compound, space group, case, functional, remark, result, measured
Ga3AsP2, "Imm2, orthorhombic", -, DFT (PBEsol), -, density 4.575 g/cm³; mean distance to the nearest neighbour 2.369 Å; lattice constant a 3.897 Å; lattice constant b 11.69 Å; lattice constant c 5.512 Å; mean distance from the P site to its 4 nearest neighbours 2.362 Å, -
BiAlO3 (bismuth aluminum oxide), "R3m, rhombohedral", -1.5% biaxial strain in the (0001) plane, DFT (r2SCAN), doubtful, longest distance from O to its first shell of neighbours 1.954 Å, -
Cd2GeSiO6, "R3, rhombohedral", -, DFT (r2SCAN), -, lattice constant a 5.000 Å; lattice constant c 15.01 Å; density 6.465 g/cm³; mean distance to the nearest neighbour 1.891 Å; shortest distance from Cd to its first shell of neighbours 2.183 Å; longest distance from Cd to its first shell of neighbours 2.187 Å, -
Cs4Ge3S3, "Fmm2, orthorhombic", at 1 GPa, DFT (r2SCAN), -, lattice constant a 8.855 Å; lattice constant b 10.23 Å; lattice constant c 15.44 Å; density 4.017 g/cm³; mean distance to the nearest neighbour 2.799 Å; shortest distance from S to its first shell of neighbours 2.208 Å, -
InGa3Te4, P3m1, -, PBE+D4, -, density of states within about 0.2 eV of the Fermi level 0.021 states/eV per atom, -
Pb2ZrTiO6 (lead zirconium titanium oxide), "R3m, rhombohedral", "+1% biaxial strain in the (0001) plane, other dimensions held", DFT (PBE), doubtful, mean electron effective mass 1.49 m_e, -
zinc blende GaSb, "F-43m, cubic", -, vdW-DF2, -, Vickers hardness (empirical estimate) 3.042 GPa; longitudinal speed of sound in a polycrystal 3.475 km/s; transverse speed of sound in a polycrystal 2.069 km/s; elastic Debye temperature 210.9 K, "Knoop hardness = 4.5 GPa, longitudinal speed of sound = 4.26 km/s (298 K), transverse speed of sound = 2.52 km/s, Debye temperature = 266 K"
Mg3Zn3W2N8, Pm, -, DFT (PBEsol), -, mean electron effective mass 0.99 m_e, -
Ca2Al3As3 (calcium aluminum arsenide), "P4mm, tetragonal", -, DFT (LDA), doubtful: it includes the strain energy of another functional's geometry, formation energy -0.5 eV/atom, -
rock salt CsBr, -, -, DFT (r2SCAN), -, volume 49 Å³/atom, -
WVO4 (tungsten vanadium oxide), "P2_1/c, monoclinic", -, MACE-MPA-0 (machine-learned potential), -, lowest optical phonon at the zone centre (negative if imaginary) 93.81 cm⁻¹, -
wurtzite ZnS, P63mc, +2% biaxial strain in the (10-10) plane, PET-OMat-S (machine-learned potential), -, "energy relative to the unstrained cell 6.449 meV/atom; mean in-plane stress, positive in tension 2.487 GPa", -